Na2InGaTe4 (I-42m) was studied in PBEsol, where its electron effective mass m* equals 0.13 mₑ. Rb2OsO2F4 (C2/m) ([010], [100] shear strain component = +2.25%) was studied in HSE06, where its theoretical bandgap equals 3.2 eV. Within r2SCAN-L, AuInTe2 (P1) is found to have an average volume per atom of 33 Å^3/atom. Hf7ZrAl4 (Cm) was studied in PET-OMat-S (machine-learned potential), where its average volume per atom equals 21 Å^3/atom. Within BEEF-vdW, AuGeBi (P3m1) is found to have an average volume per atom of 25 Å^3/atom. Ruddlesden-Popper Ba2SnO4 ([001], [100] shear strain component = +3%) was studied in PBEsol0, where its theoretical lowest direct bandgap equals 5.736 eV, its strain energy E_s equals 2.059 meV per atom and its shear component of the stress tensor equals 1.385 GPa. Within r2SCAN+SOC, ZrPtPdAu (Pmmm) is found to have a formation enthalpy of -0.7 eV/atom. Ba3Al2WO9 (P-3m1) was studied in LDA (remark: doubtful), where its harmonic mean of the directional hole effective masses equals 1.286 mₑ. Within PBEsol, Ga2AsBi (I-42d) is found to have an elastic stiffness constant C44 of 38.97 GPa, a maximum zone-centre vibrational frequency of the computational cell of 245.3 cm-1, a ν (Hill average) of 0.261, a longitudinal acoustic velocity (polycrystalline average) of 3.772 km s⁻¹, a shear sound speed (polycrystalline) of 2.144 km s⁻¹ and an elastic-constant Debye temperature T_D of 237.2 K. MgS (R3m) was studied in HISS, where its theoretical bandgap equals 5.1 eV. Within PBEsol, ordered LaMg0.5Cd0.5 (P4/mmm) is found to have a bulk modulus of 42 GPa. Within G0W0+BSE, PbTi2O5 (Pmmn) is found to have a lowest direct exciton binding energy of 0.590 eV and a n_BSE(589 nm) of 2.145. When LiMnO2 (C2/m) is measured, a = 5.439, b = 2.809, c = 5.388 Å (neutron powder diffraction, on the paper's own axes). When LiMnO2 (orthorhombic, Pmmn) is measured, the density is 4.2 g/cm³. Within r²SCAN, monoclinic LiMnO2 (C2/m) (remark: not the ground state) is found to have a mass per unit volume of 4.222 g cm⁻³, an average nearest-neighbor distance ⟨d_NN⟩ of 1.962 Å, a cell length a of 5.457 Å, a unit cell dimension b of 2.808 Å, a c lattice constant of 5.376 Å and a conventional unit-cell parameter β of 116.3 degrees. Within LDA, Sr2HfO4 (Pbam) (remark: doubtful: it includes the strain energy of another functional's geometry) is found to have a formation enthalpy of -3.7 eV/atom. ordered Mg0.5Zn0.5Se (Pmn2_1) was studied in LDA (remark: doubtful: it includes the strain energy of another functional's geometry), where its formation enthalpy equals -0.9 eV/atom. NaCd2GaSe4 (Pmn2_1) was studied in HSE06, where its maximum zone-centre vibrational frequency of the computational cell equals 256.2 cm-1.